[r2SCAN meta-GGA] RuPtNiSi₃ (R3m) (remark: without LO-TO splitting): highest zone-center phonon frequency = 403 cm⁻¹
[TASK] Ac₄N₂S₃ (C2/m): hole mass (harmonic mean over directions) = 1.219 m_e
[PET-OMat-S (machine-learned potential)] Zn6S5Te (Cm), +2% uniaxial strain along [010], other dimensions held: energy relative to the unstrained cell = 2.845 meV/atom, uniaxial stress, positive in tension = 2.083 GPa
[DFT (PBEsol)] MgHg₂WN₄ (I-42m): elastic constant C33 = 166.5 GPa, elastic constant C44 = 24.26 GPa, Poisson's ratio (Hill average) = 0.388, longitudinal speed of sound in a polycrystal = 4.196 km/s, transverse speed of sound in a polycrystal = 1.796 km/s, elastic Debye temperature = 246.2 K
[PET-OMat-S (machine-learned potential)] AlB₄P₄Sb (I-4): elastic constant C44 = 110.3 GPa, Poisson's ratio (Hill average) = 0.193, Vickers hardness (empirical estimate) = 14.21 GPa, longitudinal speed of sound in a polycrystal = 8.277 km/s, transverse speed of sound in a polycrystal = 5.108 km/s, elastic Debye temperature = 687.3 K
[r2SCAN+D3(BJ)] Bi₄SOSe₂Cl₄ (Cm), +1.5% [001] uniaxial strain (remark: without LO-TO splitting): highest zone-center phonon frequency = 473 cm⁻¹
[r2SCAN meta-GGA] CdAs2 (I4122), -1.5% uniaxial strain along [110]: lowest optical phonon at the zone centre (negative if imaginary) = 51.15 cm⁻¹
[DFT (PBEsol)] SrTeO4 (R-3m) (remark: without LO-TO splitting): highest zone-center phonon frequency = 691 cm⁻¹
[r2SCAN meta-GGA] BeO (F-43m), at 8 GPa: computed smallest direct gap = 8.868 eV [lab value: BeO (wurtzite, P63mc) at ambient pressure: band gap = 10.5 eV (approximate value)]
[PET-OMAD-S (machine-learned potential)] silver aluminate (I-42d): volume = 13 Å³ per atom [lab value: AgAlO2 (P63/mmc): volume = 11.09 Å³/atom (diffraction)]
[r2SCAN meta-GGA] LaHTe₂ (P2₁/m): volume = 31 Å³ per atom
[DFT (PBEsol)] FeRu₃Pt₈ (C2/m) (remark: not the ground state): longitudinal speed of sound in a polycrystal = 4.951 km/s, transverse speed of sound in a polycrystal = 2.598 km/s, elastic Debye temperature = 355.9 K